Formula  Space group  Case  Functional  Remark  Result  lab value
Ni₂PtTiSi₄  Pm  uniaxial strain ε = +0.75% along [001]  DFT (PBEsol)  -  volume 13.4 Å³/atom  -
W2Mo  Fmmm  -  EAM (force field)  -  volume 15.8 Å³/atom  -
Al₂B₂N₃As  Pmm2  at a pressure of 8 GPa  HSE06@PBE  -  calculated band gap 0.91 eV  -
2H beta-GaSe  -  -  SCAN  -  hole mass (harmonic mean over directions) 0.263 m_e  hole mass = 0.8 m_e (hexagonal, in the basal plane)
Al₂LuScO₆  I4̄2m  -  DFT (PBE)  doubtful: it includes the strain energy of another functional's geometry  formation energy -3.12 eV/atom  -
Ge₂SSe  R3̄m  -  LAK  doubtful: the gap is so narrow that the bands may be inverted  hole mass (harmonic mean over directions) 0.028 m_e  -
NdNiO3  Pm-3m  -  DFT (PBE)  -  volume 10.9 Å³/atom  NdNiO3 (Pnma): volume = 11.04 Å³/atom (diffraction)
Ti₄Hf₃N₇  C2/m  -  PET-OMAD-S (machine-learned potential)  -  bulk modulus 260 GPa  -